Simulation summary

1. lithium calcium germanate(100) in #121, d_slab = 5.1 Å: HSE06@PBE electron affinity (EA) 3.1 eV
2. nickel monosilicide, (001) film, ≈11-Å-thick layer: DFT (PBE) cell parameter a 3.351 Å, lattice constant b 5.190 Å, average nearest-neighbour interatomic distance 2.285 Å, vertical height h between the lowest and highest atoms 9.900 Å
3. niccolite (nickel arsenide), neutral nickel vacancy defect, 32-atom supercell: DFT (PBEsol) N(E) within ~0.4 eV of E_F 0.565 states/eV per atom
4. Y2BiSb in #123: MACE-MPA-0 (machine-learned potential) elastic Debye temperature θ_D 231.4 K
5. ordered Ga0.5Al0.5N in #156, lead-on-gallium substitution (site 1 of 2), on 1 of 8 sublattice sites: DFT-LDA (remark: doubtful: it includes the strain energy of another functional's geometry) energy of substitution 5.2 eV
6. In2GaAlSe4S2 in #1: DFT (PBE) cell volume per atom 23 A^3/atom
7. TaMoS2Se2 in #187, antimony-on-molybdenum substitution, -3% biaxial strain in the (0001) plane (indexed on the ordered cell), 1 in 4: PW91 (remark: doubtful: it includes the strain energy of another functional's geometry) energy of substitution 5.9 eV
8. Sr2ZrTiO6 in I4/m, (100) surface, 11.2 Å film: PBE+U calculated lowest direct bandgap 3.251 eV
9. CdIn2Se4 in I-42m, (101) surface, 15.5 Å film: HSE06@PBE electron affinity (EA) 4.6 eV
10. Ga3P2As(110) in #36, d_slab = 7.6 Å: HSE06@PBE calculated lowest direct bandgap 2.649 eV
11. D019 Mg3Al: DFT (PBE) E_form 0.0 eV/atom
12. Cd4HgTe5 in I-4, (100) surface, 10.3 Å film: RPBE ionisation energy 4.9 eV
13. In2GaPAs2(11-20) in #156, d_slab = 6.2 Å: HSE06 hybrid DFT calculated lowest direct bandgap 1.329 eV
14. NbWS4 in #8: PBE+D3(BJ) cell parameter a 11.92 Å, lattice constant b 3.230 Å, cell parameter along the c axis 5.611 Å, density 6.308 g cm⁻³, average nearest-neighbour interatomic distance 2.417 Å, lattice angle β of the conventional cell 99.19 degrees
15. L12 AgPt3: r2SCAN meta-GGA polycrystalline shear wave velocity 1.922 km s⁻¹, elastic Debye temperature θ_D 257.6 K
16. Cd4ZnS3Se2 in #8, phosphorus-on-sulfur substitution (site 1 of 3), on 1 of 9 sublattice sites: MACE-MPA-0 (machine-learned potential) energy of substitution 1.3 eV
17. BaMg2P2 in P-3m1, Rb substituting for Ba, 25% Rb: DFT (PBEsol) calculated width of the largest electronic gap close to E_F 1.243 eV, calculated gap between the highest occupied and lowest unoccupied levels 0.000 eV
18. InAl5N6 in #146: DFT (PBEsol) calculated bandgap energy 2.9 eV
19. B2 AuMg(110) in #221, d_slab = 13.8 Å: optB86b-vdW calculated bandgap energy 0.0 eV
20. TaWSSe3 in #156, tellurium-on-sulfur substitution, on 1 of 4 sublattice sites: r2SCAN+rVV10 (remark: doubtful: it includes the strain energy of another functional's geometry) energy of substitution 1.5 eV
21. rhombohedral molybdenum disulphide, sheet, 5L: HSE06 hybrid DFT (remark: doubtful) ionisation energy 5.3 eV; vs lab value: MoS2 (2H monolayer, P63/mmc): ionisation energy 6.02 eV (monolayer, UPS)
22. C40 CrSi2 in P6222, neutral Cr-on-Si antisite, 27-atom cell: DFT (PBEsol) calculated gap between the highest occupied and lowest unoccupied levels 0.000 eV
23. gallium(II) telluride in #160, sheet, 4L: HSE06@PBE (remark: doubtful) ionisation energy 4.9 eV; vs lab value: GaTe (C2/m): ionisation energy 4.95 eV
24. RuIr(110) in #123, d_slab = 9.6 Å: DFT (PBEsol) work function φ 5.5 eV